When tetragonal CaMg4GeSi2 in P4/mmm is calculated with r2SCAN, the volume is 21.5 Å3/atom.
When rhombohedral NaLi2GaF6 in R3 is calculated with r2SCAN, the volume is 10.5 Å3/atom.
We ran r²SCAN, of the electrons alone on monoclinic InTeI in P21/c and found that its n_max − n_min is 0.414 and its RI is 2.504.
When rhombohedral CsPbF3 in R3m is calculated with r²SCAN+rVV10, the crystallographic density Dx is 6.04 g/cm^3 and the energy of cohesion is 4.04 eV/atom. In the lab, CsPbF3 (Pm-3m) shows a density of 6 g/cm³.
We ran r²SCAN+rVV10 on monoclinic Ti4O7 in C2/m (remark: the magnetic order is undecided) and found that its total magnetic moment per atom is 0.04 μB/atom.
We ran r2SCAN on orthorhombic HfZrB2 in Amm2 and found that its crystallographic density Dx is 9.13 g/cm^3, its energy of cohesion is 6.86 eV/atom and its total DOS at the Fermi energy is 0.55 per eV per atom.
When rhombohedral Ni3ZnInS2 in R-3m is calculated with r2SCAN, the total magnetic moment per atom is 0.00 μB/atom.
When NaAlSe2 in Pna21 is calculated with DD-r²SCANH with spin-orbit coupling, the theoretical energy band gap is 4.66 eV.
When tetragonal Ca3Ni2 in I4/mmm (wavelength: 633, thickness: 10) is calculated with r2SCAN, the mean absorption cross section per unit volume of a small sphere in water at wavelengths from 400 to 700 nm is 30.8 μm² per μm³, the mean absorption cross section per unit volume of a small sphere in water at wavelengths from 700 to 1350 nm is 9.2 μm² per μm³ and the imaginary part of the interband dielectric function averaged over 800–2500 nm is 22.6.
When monoclinic Na2Cu2ZrS4 in C2/m is calculated with r²SCAN+rVV10, the volume is 18.2 Å3/atom.
When cubic MgH2 in Pa-3 (temperature: 300) is calculated with r2SCAN, the c-axis κ_lat at 300 K from first-principles Boltzmann transport (r²SCAN) is 11.72 W/m·K.
We ran PBEsol on tetragonal Ag2AlBS4 in I-4 and found that its E_f is -0.52 eV/atom.
When trigonal AlHSe in P3m1 is calculated with LDA, the volume is 19.8 Å3/atom.
When CuTe in F-43m is calculated with PBE, the E_f is -0.02 eV/atom. Experiment gives CuTe (Pmmn) a formation enthalpy of -23.5 kJ/mol (give or take 0.016, at 298 K, from the electromotive force of cells).
When monoclinic Al2Se3 in Cc is calculated with at 0 K, r²SCAN+rVV10, the largest component of the clamped Pockels tensor is 2.04 pm/V, the maximum n³r (clamped) is 26.6 pm/V and the clamped n³r/ε in the optimal direction (ε parallel to the applied field) is 2.61 pm/V.
When monoclinic Be2Al2S5 in C2 is calculated with PBEsol, the crystallographic density Dx is 2.40 g/cm^3.
When monoclinic AgMgF5 in C2/c (gap: G0W0, wavelength: 589, thickness: 500) is calculated with r²SCAN with independent particles and G0W0's gap, where absorption reaches 1 per μm, the absorption onset (α = 1 μm⁻¹) is 4.78 eV.
We ran r²SCAN+rVV10 on SrNb2WSe6 in P-6 and found that its crystallographic density Dx is 6.43 g/cm^3, its E_hull (compound itself excluded from the hull) is 9 meV per atom and its energy of cohesion is 5.18 eV/atom.
We ran derived from perturbation theory for the dielectric response (r²SCAN) on trigonal Pb3Te2Se in P-3m1 and found that its refractive index for light polarised along the slowest principal axis is 4.66 and its ⟨Z*⟩(Pb) is 5.44 e.
We ran r2SCAN on TiCrC2 in R-3m and found that its crystallographic density Dx is 5.45 g/cm^3, its E_hull (compound itself excluded from the hull) is 67 meV per atom, its energy of cohesion is 6.27 eV/atom and its total DOS at the Fermi energy is 0.49 per eV per atom.
When tetragonal NaRuAs in P4/nmm is calculated with PBEsol, the electrical resistivity at 300 K is 23.5 micro-ohm cm.
When rhombohedral Sr4Cd3Se7 in R3 is calculated with r²SCAN+rVV10, the volume is 27.2 Å3/atom.
When K2ZnPb in Cmcm (carriers: electrons) is calculated with PBEsol, with the gap widened to HSE06's, the ε∞ (scissor-corrected to the HSE06 gap) is 12.3 and the static dielectric constant with the band gap corrected to the HSE06 value is 17.9.
When tetragonal BaCN2 in I4/mcm (carriers: electrons) is calculated with full matrix elements in PBEsol, on HSE06's bands, the μn computed using full matrix elements is 24 cm²/(V s).
We ran r²SCAN+U+V (U and V by linear response) on cubic CrN (element: Cr) and found that its largest atomic magnetic moment from r²SCAN+U+V is 2.56 μ_B.
When orthorhombic CsNa2CuO2 in Pnnm is calculated with r2SCAN, the E_f is -1.21 eV/atom.
When monoclinic NaCaBO3 in C2/c is calculated with r2SCAN, the volume is 12.2 Å3/atom.
We ran a calculation of effective masses (r²SCAN on HSE06's structure, without spin-orbit coupling) on rhombohedral ZnGa2GeO6 in R3 and found that its mean hole effective mass mh* is 3.15 m_0, its electron density-of-states effective mass is 0.25 m_0, its smallest principal value of the conduction-band effective mass tensor is 0.26 m_0, its electron effective mass in the heaviest direction is 0.26 m_0, its CB to CB+1 separation ΔE at the CBM k-point is 3.95 eV and its valence-band DOS effective mass is 5.51 m_0.
We ran r²SCAN+rVV10 on Li4AgCl5 in R-3m and found that its E_f is -1.82 eV/atom.
We ran r²SCAN+rVV10 on KCaIBr2 in Cmcm and found that its theoretical Eg^dir is 4.22 eV.
When Th3PbSb2 in P-3m1 is calculated with PBEsol, the logarithmic average phonon frequency ω_log is 10.0 meV and the λ⟨ω²⟩ is 38 meV².
We ran r²SCAN+rVV10 on monoclinic LiSCN in C2/m and found that its theoretical energy band gap is 4.21 eV.